Computed values

MgSiO3 [C2/m] / rigid-ion Morse (force field) / V/N 9.5 Å^3/atom [measured: MgSiO3 (Pbca): volume = 10.42 Å³/atom (diffraction)]